Calculated properties

| compound | symmetry | system | functional | remark | result | experiment |
|---|---|---|---|---|---|---|
| Pd3Cu5 | No. 229 | - | r²SCAN | - | magnetic moment 0.00 μ_B/atom | - |
| LiMnGe | No. 216 | - | r²SCAN | - | magnetic moment 1.33 μ_B/atom | - |
| Ba3WN4 | No. 61 | - | a photovoltaic cell's simulation (drift-diffusion, with HSE06's gap and AMSET on r²SCAN's bands) | - | laser power converter efficiency at a wavelength of 405 nm 30.1 %; J–V curve fill factor at a laser wavelength of 405 nm 66 %; short-circuit responsivity under a 405 nm laser 197 mA/W; Voc (405 nm laser) 2.31 V | - |
| titanium oxysulfate (TiO(SO4)) | No. 62 | - | r²SCAN | - | ρ 2.77 g/cc; energy above the lowest-energy combination of other phases 7 meV/atom; E_coh per atom 5.31 eV atom⁻¹ | TiO(SO4) (orthorhombic, Pmn21): density 2.96 g/cm³ |
| LiCd2InTe4 | No. 121 | - | r²SCAN+rVV10 | - | magnetic moment 0.00 μ_B/atom | - |
| (210) cubic Ca3PCl3 surface | - | - | r²SCAN+rVV10 | - | γ_surf 0.70 J m-2 | - |
| InAsS | Pnma | (001) surface | r²SCAN+rVV10 | - | IP 5.51 eV | - |
| barium pernitride (BaN2) | No. 15 | (10-1) surface | GGA-PBEsol | - | γ_surf 0.39 J m-2 | - |
| Zn2Sn2SbP3 | C2 | (100) surface | r²SCAN+rVV10 | - | γ_surf 0.82 J m-2 | - |
| monoclinic gallium(II) telluride | No. 12 | - | r²SCAN+rVV10 | - | shear modulus G 15 GPa; elastic modulus 37 GPa | - |
| fcc rhodium metal | - | - | the RPA on the volume (on r²SCAN's orbitals) | - | RPA equilibrium volume 13.81 Å³/atom | volume 13.75 Å³/atom (diffraction) |
| SiSe | Cmc21 | (010) surface | r²SCAN | - | IP 4.92 eV | - |
| Zr2Nb2C3 | C2/m | - | r²SCAN | - | magnetic moment 0.00 μ_B/atom | - |
| Mg2AgIn8 | P4/mmm | (100) surface | r²SCAN | - | γ_surf 0.52 J m-2 | - |
| Ca2Ti3O8 | No. 12 | - | r²SCAN | - | ρ 3.66 g/cc; energy above the lowest-energy combination of other phases 8 meV/atom; E_coh per atom 6.56 eV atom⁻¹ | - |
| CrB-type niobium monoboride | No. 63 | - | r²SCAN | - | formation energy -0.85 eV atom⁻¹ | - |
| Sc2Zr | C2/m | (20-1) surface | r²SCAN | - | work function φ 3.89 eV | - |
| Cs2CaBr4 | No. 139 | - | HSE | - | computed band gap 5.61 eV | - |
| Ba2CdS3 | No. 62 | gap: G0W0, wavelength: 589, thickness: 500 | r²SCAN with independent particles and G0W0's gap, where absorption reaches 1 per μm | - | photon energy at which the absorption coefficient reaches 1 μm⁻¹ 3.85 eV | - |
| CaCoN | No. 131 | - | r²SCAN | - | magnetic moment 0.00 μ_B/atom | - |
| (130) Mg2Al4Si5O18 surface | No. 66 | - | r²SCAN | perhaps lowered by a distortion | γ_surf 1.40 J m-2 | - |
| (221) GdGaSn2 surface | No. 123 | - | r²SCAN | - | work function φ 3.83 eV | - |
| TaVAl | No. 74 | - | r²SCAN | - | ρ 9.29 g/cc; energy above the lowest-energy combination of other phases 43 meV/atom; E_coh per atom 5.66 eV atom⁻¹; D(EF) 0.65 per eV per atom | - |
| Co2Al9 | No. 14 | - | r²SCAN+DMFT at 600 K with a fixed double counting, paramagnetic | - | energy gap from paramagnetic DMFT 0.0 eV; DMFT mass renormalization 1.07; largest instantaneous local magnetic moment along one axis from DMFT 1.25 μ_B; largest long-lived local moment of the paramagnet along a single axis from dynamical mean-field theory 0.04 μ_B | - |